Simulation summary

## zinc-blende strontium oxide
r2SCAN results
static relative permittivity: 6.8
experimental value: SrO (cubic, Fm-3m): static permittivity 13.3

## Nb [Fddd], at 9 GPa
HSE06 results
average volume per atom: 17.3 Å3/atom
experimental value: Nb (Im-3m) at ambient pressure: volume 17.98 Å³/atom (diffraction)

## scandium gallium aluminum nitride (ScGa3Al4N8) [P3m1, #156]
PBEsol results
C13: 104.6 GPa
C33: 343.5 GPa
C44: 67.93 GPa
isotropic Poisson ratio (VRH): 0.291
longitudinal wave speed cL in a polycrystal: 8.393 km s⁻¹
transverse sound velocity vt of the polycrystalline aggregate: 4.558 km s⁻¹

## intermetallic Mg2Zn3Al [R-3m, #166], biaxially strained by +1.6% in the (0001) plane, cell otherwise fixed
r2SCAN results
min. optical phonon freq. at Γ (imag. as negative): 71.93 cm⁻¹

## magnesium silver aluminum selenide (Mg2AgAlSe4) [I-42m, #121]
LDA results
remark: doubtful
harmonic mean of the directional hole effective masses: 0.487 m_0

## TaPt3Zn2 [P4/mmm], on the lattice of VPt3Zn2
HSE06 results
density of states N(E) averaged over approximately EF ± 0.2 eV: 0.259 states/eV per atom

## magnesium palladium silicide (Mg2Pd3Si) [R-3m, #166]
optB88-vdW results
density of states N(E) averaged over approximately EF ± 0.4 eV: 0.268 states/eV per atom

## Mo2C [P-31m]
HSE12s results
calculated bandgap: 0.00 eV
experimental value: Mo2C (hexagonal, L'3 type, P63/mmc): band gap 0 eV (a metal, no gap)

## SrO2 [Cmcm]
r²SCAN+D4 results
remark: without LO-TO splitting
ω_max(Γ): 888 cm⁻¹
experimental value: SrO2 (I4/mmm): highest zone-centre phonon 865 cm⁻¹ (powder, Raman)

## lanthanum lutetium tungsten oxide (LaLu5WO12) [P1, #1]
r2SCAN results
volumetric mass density: 9.121 g/cc
mean nearest-neighbour distance: 2.079 Å
unit-cell parameter a: 6.376 Å
cell parameter along the b axis: 6.389 Å
lattice parameter c: 6.463 Å
average distance from the La site to its 7 nearest neighbors: 2.449 Å

## MoSi2-type Au2Al [I4/mmm, #139]
PBEsol results
remark: without LO-TO splitting
ω_max(Γ): 200 cm⁻¹

## intermetallic Y2Co3Al [R-3m, #166]
HSE06 results
average volume per atom: 15.6 Å3/atom

## Ga3AlAs2Sb2 [Pmm2, #25], lattice parameters set to Ga3AlP2Sb2 values
r2SCAN results
mean nearest-neighbour distance: 2.481 Å
average distance from the As site to its 4 nearest neighbors: 2.452 Å

## cesium strontium fluoride (Cs2SrF4) [I4/mmm, #139], P = 1 GPa
PBEsol results
average volume per atom: 22.8 Å3/atom

## CaMg3As2N6 [P1, #1]
PET-OMat-S (machine-learned potential) results
average volume per atom: 13.1 Å3/atom

## Na4Ag2Br3Cl3 [Amm2]
r2SCAN results
average volume per atom: 23.6 Å3/atom

## molybdenum(VI) oxide [P63, #173]
LDA results
average volume per atom: 11.7 Å3/atom
experimental value: MoO3 (Pnma): volume 12.69 Å³/atom (diffraction)

## intermetallic LaPdMgGa2 [F222, #22]
r²SCAN+SOC results
ΔHf: -0.66 eV/atom

## B4N2PAs [R3m], +0.8% uniaxial strain along [11-20]
HSE06 results
calculated minimum direct band gap: 1.518 eV
ΔE vs. the undeformed cell: 0.596 meV per atom
uniaxial stress (tension positive): 2.648 GPa

## yttrium scandium indium nitride (YSc2InN4) [I4/mmm, #139], +2% [110] uniaxial strain, lateral dimensions fixed
PET-MAD-S 1.6 (machine-learned potential) results
ΔE vs. the undeformed cell: 5.231 meV per atom
uniaxial stress (tension positive): 6.536 GPa

## intermetallic Nb2NiAl3 [R-3m, #166]
PBEsol results
density of states N(E) averaged over approximately EF ± 0.4 eV: 0.616 states/eV per atom
largest normal-mode wavenumber at the simulation cell's Brillouin-zone center: 537.9 cm⁻¹

## tungsten aluminum oxide (WAlO4) [Cmmm, #65], -1.5% uniaxial strain parallel to [001]
PBEsol results
min. optical phonon freq. at Γ (imag. as negative): 146.6 cm⁻¹

## Sr4PBiO [I4mm]
PBEsol results
ΔHf: -1.57 eV/atom

## NbWGe2Si2 [C2/m]
PBEsol results
remark: without LO-TO splitting
ω_max(Γ): 349 cm⁻¹

## VNICl3 [P-1, #2]
PET-MAD-S 1.6+D3(BJ) (machine-learned potential) results
ΔHf: -0.88 eV/atom

## gadolinium gold fluoride (GdAuF6) [R-3, #148]
PBEsol+U results
total magnetic moment per atom: 0.87 μ_B/atom

## mercury zinc sulfide (HgZn4S5) [I-4m2, #119]
PET-MAD-S 1.6+D3(BJ) (machine-learned potential) results
Voigt–Reuss–Hill shear modulus: 26.43 GPa
isotropic Young's modulus in the Voigt–Reuss–Hill (VRH) scheme: 70.78 GPa
C11: 118.2 GPa
C12: 37.47 GPa
C13: 62.45 GPa
C33: 99.47 GPa

## ZnSbO2F [P21/m, #11]
MS-PBEl results
remark: doubtful: it includes the strain energy of another functional's geometry
ΔHf: -1.51 eV/atom

## Cs2KLa3Se6 [C2/m]
r2SCAN results
static relative permittivity: 12.5

## SrCaNI [P-3m1]
WC results
calculated bandgap: 2.02 eV

## intermetallic TiNbNi2Zn2 [P-3m1, #164], +2% uniaxial strain parallel to [1-100]
PET-OMat-S (machine-learned potential) results
remark: without LO-TO splitting
ω_max(Γ): 314 cm⁻¹

## Sc9Hf2Zr [Immm], -2.25% uniaxial strain along [010]
SevenNet-0 (machine-learned potential) results
remark: without LO-TO splitting
ω_max(Γ): 159 cm⁻¹